Simulation summary

| compound | symmetry | theory | computed E_gap [eV] | measured |
|---|---|---|---|---|
| monoclinic Cu2SiS3 | - | DD-r2SCANH with spin-orbit coupling | 2.51 | band gap 2.56 eV (powder) |
| CrMo7S14 | R3, #146 | r2SCAN+rVV10 | 0.00 | - |
| Zn2SnSe4 | I-4, #82 | DFT-HSE06 | 1.77 | - |
| Ge2MoN4 | P2_1/m, #11 | DFT-r2SCAN | 0.43 | - |